Simulation summary

Crystal; Symmetry; Case; Method; Remark; Result; experimental value
boron nitride (BN); Fmm2; -; HSE06+D3; -; net magnetic moment μ 0.0 μB per atom; -
CrNi14Ga (101); P4/mmm; -; r2SCAN meta-GGA; -; "r2SCAN-calculated hydrogen adsorption energy ΔE_H -0.74 eV; r2SCAN-calculated chlorine adsorption energy ΔE_Cl -1.82 eV; r²SCAN adsorption energy difference ΔE_H* − ΔE_Cl* 1.09 eV"; -
AlTaCl8; Cmcm; -; r2SCAN+rVV10; -; net magnetic moment μ 0.0 μB per atom; -
Zr2NbSi2 (211); P4/mbm; -; the study of adsorption in BEEF-vdW (on RPBE's structures); -; Bayesian error estimate σ for the adsorption energy of hydrogen (BEEF-vdW) 0.06 eV; -
La3ScO6; R-3; -; r2SCAN meta-GGA; -; heat of formation -3.7 eV/atom; -
Ba2Si; Pnma; (011) surface; r2SCAN+rVV10; -; surface energy per unit area 0.6 J m⁻²; -
CaNi5; P6/mmm; -; r2SCAN meta-GGA; -; surface energy of the most stable facet and termination 1.10 J m⁻²; -
Sr16Mn7HfMo8O48; P-1; -; r2SCAN+U; -; bulk modulus 138 GPa; -
PrIrCl; R-3m; -; r2SCAN+rVV10; -; "elastic shear modulus 21 GPa; Young's modulus 55 GPa"; -
Ta3SiC2; P63/mmc; helium interstitial; r2SCAN meta-GGA; -; "volume occupied by a single inserted He atom 6.6 Å3; change in total magnetization of the cell upon insertion of one He atom 0.00 Bohr magnetons"; -
thortveitite-type Cd2As2O7; C2/m; carriers: holes; HSE06 with spin-orbit coupling where it matters, averaged at 300 K, over all directions; -; average effective mass of holes with the HSE06 hybrid functional 1.54 m_0; -
Cu2GaAlSe4; I-4; -; r2SCAN meta-GGA; -; "ρ 5.16 g cm⁻³; energy relative to competing phases 1 meV per atom; E_coh 3.70 eV/atom"; -
Ge3TeSe2; P3m1; neutral Se vacancy, Se-rich; r2SCAN+rVV10; -; formation energy 2.5 eV; -
Ba15CaO4F24; Cm; -; r2SCAN meta-GGA; -; "ρ 4.70 g cm⁻³; energy relative to competing phases 48 meV per atom; E_coh 5.38 eV/atom"; -
Ag3BiTe4 (401); C2/m; -; r2SCAN+rVV10; perhaps lowered by a distortion; surface energy per unit area 0.4 J m⁻²; -
Ba15HfZr4Ti12O48; P1; -; r2SCAN meta-GGA; -; bulk modulus 129 GPa; -
Mg3MnTe4; P-4m2; -; r2SCAN meta-GGA; -; net magnetic moment μ 0.0 μB per atom; -
La8Hf15Ir16Au; P-4m2; -; r2SCAN meta-GGA; -; heat of formation -0.9 eV/atom; -
Pb7Bi4Se13; C2/m; -; r2SCAN+rVV10; -; heat of formation -0.6 eV/atom; -
MnCo10B3; Fm-3m; carbon interstitial; r2SCAN meta-GGA; -; "binding energy for single-C insertion -1.15 eV; volume occupied by a single inserted C atom 3.2 Å3; change in total magnetization of the cell upon insertion of one C atom -3.26 Bohr magnetons"; -
YNi5Si3 (100); Pnma; -; RPBE; -; ΔE_ads of undissociated N2 at the RPBE level -0.65 eV; -
Sr6Ca7; R-3m; -; r2SCAN meta-GGA; -; "ρ 2.04 g cm⁻³; energy relative to competing phases 13 meV per atom; E_coh 1.94 eV/atom; N(EF) 0.62 per eV per atom"; -
C15 TaV2; Fd-3m; (211) surface; r2SCAN meta-GGA; -; surface energy per unit area 3.0 J m⁻²; -
KPt4Si4 (210); I422; -; r2SCAN meta-GGA; -; surface energy per unit area 1.1 J m⁻²; -
Hf3AlN (130); Cmcm; -; the study of a molecule's splitting in DFT (r2SCAN, on a path from the gas that only a learned potential relaxed); on (130); activation barrier Ea for dissociative adsorption of H2O(g) calculated with the r2SCAN functional 0.00 eV; -
Mn4Ni15Ga; P4/mmm; zinc interstitial; r2SCAN meta-GGA; -; change in total magnetization of the cell upon insertion of one Zn atom 0.70 Bohr magnetons; -
orthorhombic palladium disulfide; -; -; r2SCAN meta-GGA; -; atomic volume 20 Å³ per atom; volume = 18.99 Å³/atom (diffraction)
Nb3Pd; Cmmm; -; r2SCAN meta-GGA; -; heat of formation -0.2 eV/atom; -
SrNH; Pnma; -; r2SCAN meta-GGA; -; atomic volume 14 Å³ per atom; -
inverse spinel magnesium ferrite; Imma; -; HSE06 hybrid DFT; -; "largest site-resolved magnetic moment 3.98 Bohr magnetons; saturation magnetisation μ_0M_s 0.00 T; ferromagnetic stabilization energy relative to the lowest competing magnetic order -204 meV per magnetic atom"; MgFe2O4 (spinel, Fd-3m): ordered moment = 3.89 μB (for Fe, Fe3+ on tetrahedral A site, 14 mol% Mg on A sites, neutron diffraction), saturation magnetisation = 0.14 T (293 K)
KWBr6; Cm; -; r2SCAN meta-GGA; the magnetic order is undecided; net magnetic moment μ 0.0 μB per atom; -
Ni2Bi3; R-3c; -; r2SCAN meta-GGA; -; "elastic shear modulus 34 GPa; Young's modulus 90 GPa"; -